Computed values

zinc-blende AlP (F-43m), on the r2SCAN structure
functional: r2SCAN with independent particles and HSE06's gap
clamped-ion dielectric permittivity ε(∞): 7.36
measured: electronic permittivity = 7.54

beryllonite (sodium beryllium phosphate) (P2$_{1}$/c)
functional: RPBE
clamped-ion dielectric permittivity ε(∞): 2.47

perovskite barium zirconium sulfide
functional: HSEsol
clamped-ion dielectric permittivity ε(∞): 7.83

rutile zinc fluoride, r2SCAN-optimized structure
functional: r2SCAN with independent particles and G0W0's gap
clamped-ion dielectric permittivity ε(∞): 2.13

PrScO3 (Pnma)
functional: DFT-PBE
clamped-ion dielectric permittivity ε(∞): 4.93

α-potassium nitrate
functional: DFT-PBEsol
clamped-ion dielectric permittivity ε(∞): 2.13

rhombohedral Be$_{2}$SiO$_{4}$ (beryllium silicate) (R$\bar{3}$)
functional: revPBE+D3
clamped-ion dielectric permittivity ε(∞): 2.86

rhombohedral boron carbide
functional: PBE+D3
clamped-ion dielectric permittivity ε(∞): 8.28

monoclinic CuCaP$_{2}$O$_{7}$ (P2$_{1}$/c), r2SCAN-D4 optimized structure
functional: DFT-HSE06
remark: on the structure from r²SCAN+D4
clamped-ion dielectric permittivity ε(∞): 2.85

β-GaS (P63/mmc)
functional: DFT-PBEsol
clamped-ion dielectric permittivity ε(∞): 6.20
measured: electronic permittivity = 5.3 (hexagonal, along c)

InI (Cmcm)
functional: r2SCAN+rVV10
clamped-ion dielectric permittivity ε(∞): 9.18
measured: electronic permittivity = 7.7

chalcopyrite zinc silicon phosphide
functional: PBE+D3
clamped-ion dielectric permittivity ε(∞): 10.5
measured: electronic permittivity = 9.26 (in the basal plane, 300 K, infrared reflectivity)

ZnTa2O6 (P42/mnm)
functional: BLYP
clamped-ion dielectric permittivity ε(∞): 5.52

cubic rubidium manganese fluoride, geometry from r2SCAN with Grimme's D3 correction
functional: DFT-HSE06
remark: on the structure from r²SCAN+D3
clamped-ion dielectric permittivity ε(∞): 2.27
measured: electronic permittivity = 2.09 (single crystal, infrared reflectivity at room temperature)

Bi2MoO6 (P21/c)
functional: revPBE
remark: it relaxed far from the starting structure
clamped-ion dielectric permittivity ε(∞): 4.29

trigonal CoBr$_{2}$ (cobalt(II) bromide) (P$\bar{3}$m1), r2SCAN+U+rVV10 relaxed structure
functional: r2SCAN+U+rVV10 with independent particles and G0W0's gap
clamped-ion dielectric permittivity ε(∞): 4.36

rock-salt NaF (Fm-3m)
functional: DFT-HSE06
clamped-ion dielectric permittivity ε(∞): 1.77
measured: electronic permittivity = 1.7 (square of refractive index)

kotoite-type nickel orthoborate
functional: DFT-PBE
clamped-ion dielectric permittivity ε(∞): 6.38

cubic scandium oxide, r2SCAN-D4 optimized structure
functional: DFT-r2SCAN
clamped-ion dielectric permittivity ε(∞): 4.26
measured: electronic permittivity = 3.96 (square of refractive index)

orthorhombic NbSbO$_{4}$ (Pna2$_{1}$)
functional: DFT-HSE06
clamped-ion dielectric permittivity ε(∞): 5.06

BaEr2ZnO5 (Pnma)
functional: BLYP
clamped-ion dielectric permittivity ε(∞): 4.38

B1 lithium hydride
functional: r2SCANh
clamped-ion dielectric permittivity ε(∞): 3.79
measured: electronic permittivity = 3.6 (NaCl type, infrared reflectivity oscillator fit)

bismuth zinc oxyborate (Pba2)
functional: BLYP
clamped-ion dielectric permittivity ε(∞): 4.50

CoGa2O4 (Imma)
functional: HSEsol
clamped-ion dielectric permittivity ε(∞): 3.92